DFT results

Compound & Space group & Case & Functional & Remark & Result & experiment \\
\hline
hexagonal Sc$_{2}$N & P6$_{3}$mc & +1.2% (11$\bar{2}$0) biaxial strain & r2SCAN & - & unit-cell parameter a 3.251 Å; cell parameter along the c axis 10.83 Å; mass per unit volume 3.515 g/cm3; average nearest-neighbor distance 2.219 Å; minimum distance from N to its nearest neighbors 2.205 Å; longest N–X distance (X = first-shell neighbor) 2.270 Å & - \\
SrPt3Sn2 & P6/mmm & - & rSCAN & - & volume per atom 21 Å^3/atom & - \\
tetragonal Hf$_{2}$ZrAgN & P4/mmm & - & PBEsol & - & (ρλ)_ab 14.84 10⁻¹⁶ Ω m²; ρ$_{0λ}$ along c 13.40 10⁻¹⁶ Ω m²; Voigt-Reuss-Hill Poisson ratio ν$_{VRH}$ 0.271; longitudinal wave velocity of the polycrystalline aggregate 5.086 km/s; polycrystalline transverse sound velocity 2.851 km/s; Debye temperature derived from elastic moduli 367.7 K & - \\
orthorhombic HfTi$_{3}$C$_{4}$ & Cmmm & - & LAK & - & DOS near E$_{F}$ (about ±0.2 eV) 0.121 states/eV per atom & - \\
tetragonal BaMgAgGe$_{2}$ & I$\bar{4}$m2 & - & r2SCAN+D3(BJ) & - & enthalpy of formation -0.5 eV atom⁻¹ & - \\
BaMoO4 & P21/m & - & PET-OMAD-S (machine-learned potential) & - & lowest optical phonon frequency at Γ (imaginary shown as negative) 45.42 1/cm & - \\
ScAlN2 & P3m1 & -0.8% biaxial strain in the (0001) plane & MS0 & - & strain energy 1.486 meV per atom; ⟨σ$_{∥}$⟩ (tension positive) -1.941 GPa & - \\
InGeGaTe3 & I4mm & - & LDA (VWN) & doubtful: the average over energy may be far from the value at the Fermi level itself, and can even change the other way & DOS near E$_{F}$ (about ±0.2 eV) 0.365 states/eV per atom & - \\
rhombohedral PdPt$_{2}$As$_{2}$ & R$\bar{3}$m & - & HSE06 & - & B$_{0}$ 152 GPa & - \\
monoclinic MgZn$_{3}$Hg$_{2}$O$_{6}$ & Pm & - & HSE06 & - & mass per unit volume 8.234 g/cm3; average nearest-neighbor distance 2.043 Å; unit-cell parameter a 5.442 Å; cell parameter along the b axis 3.143 Å; cell parameter along the c axis 8.653 Å; interaxial angle β in the conventional cell 102.1 ° & - \\
Ge5Si3 & R3m & - & PBEsol & - & enthalpy of formation 0.0 eV atom⁻¹ & - \\
orthorhombic perovskite magnesium metagermanate & - & - & r2SCAN+rVV10 & - & volume per atom 9 Å^3/atom & MgGeO3 (C2/c): volume 10.88 Å³/atom (293 K, diffraction) \\